Q: What does HSE06 give for K2U3O20I4 (P-1, No. 2)?
A: The calculated VBM–CBM gap is 4.05 eV.

Q: What does r²SCAN give for the 193Ir Mössbauer spectrum of Na3Tl3IrO8 (R-3m)?
A: The δ_IS (Ir, rel. to Ir metal) is -0.25 mm/s.

Q: What does r²SCAN give for Pr2SiO4(CN2) (P-1)?
A: The C24 is 27.1 GPa, the C25 is 14.6 GPa, the C26 is 19.6 GPa, the C34 is 24.4 GPa, the C35 is 14.9 GPa and the C36 is -10.6 GPa.

Task: estimate the r²SCAN result for AlMoGe (P3_212, No. 153).
Answer: volume 14.9 A^3/atom

Task: estimate the HSE06 result for ZrSc3K3Se8 (R-3m, No. 166).
Answer: calculated minimum direct band gap 1.86 eV, calculated E_gap with SO coupling 1.69 eV and calculated E_g^dir (with SOC) 1.69 eV

Q: What does r²SCAN give for ordered YAs0.25P0.75 (Cmmm, No. 65)?
A: The lightness (L*) is 66, the a* is 2, the CIELAB b* is 1 and the colour coordinate C* (CIELAB) is 2.

Task: estimate the r²SCAN result for PdNa2Cl4 (P4/ncc, No. 130).
Answer: volume 24.5 A^3/atom
Measurements on it find a volume of 24.56 Å³/atom (diffraction).

Q: What does r²SCAN give for Am4PuO10 (I4/mmm, No. 139)?
A: The density of states at the Fermi level with spin-orbit coupling is 0.76 per eV per atom.

Q: What does r²SCAN give for Al2Cu5Pd (Pbam, No. 55)?
A: The volume is 12.5 A^3/atom.

Q: What does r²SCAN give for Al4Ga3CuLa2 (P-4m2, No. 115)?
A: The lanthanum 5d occupation number per atom is 2.2, the La 5d-band center vs. E_F (occupied states) is -2.50 eV, the lanthanum 4f occupation number per atom is 0.2, the La 4f-band center vs. E_F (occupied states) is -1.68 eV, the copper 3d occupation number per atom is 9.7 and the Cu 3d-band center vs. E_F (occupied states) is -3.48 eV.

Task: estimate the r²SCAN result for Al10Fe2U (Cmcm, No. 63).
Answer: avg. Bader charge (U) 1.10 e, avg. Bader charge (Fe) -3.51 e and avg. Bader charge (Al) 0.59 e

Q: What does r²SCAN give for Al2Ga2Ag3 (C2/m, No. 12)?
A: The lightness (L*) is 85, the a* is -1, the CIELAB b* is -4 and the colour coordinate C* (CIELAB) is 4.

Task: estimate the r²SCAN result for CuMgSrSi2 (I-4m2, No. 119).
Answer: Sr 4d contribution to N(E_F) in states per eV per Sr atom 0.19, Cu 3d contribution to N(E_F) in states per eV per Cu atom 0.096 and Si 3p contribution to N(E_F) in states per eV per Si atom 0.34

Q: What does r²SCAN give for Al9Ir2Sr (P6/mmm, No. 191)?
A: The Sr 4d contribution to N(E_F) in states per eV per Sr atom is 0.14, the Ir 5d contribution to N(E_F) in states per eV per Ir atom is 0.090 and the Al 3p contribution to N(E_F) in states per eV per Al atom is 0.10.

Task: estimate the r²SCAN result for CrMn2GeS6 (R3, No. 146).
Answer: C11 138 GPa, C12 59.8 GPa, C13 56.5 GPa, C33 127 GPa, C44 39.8 GPa and C14 -5.3 GPa

Task: estimate the r²SCAN + SOC result for LaAg5Te4 (Immm).
Answer: valence-band spin-splitting energy 0.00 meV, α (VB spin splitting) 0.00 eV Å, conduction-band spin splitting Δ_c 0.00 meV and CB spin-splitting coefficient α 0.00 eV Å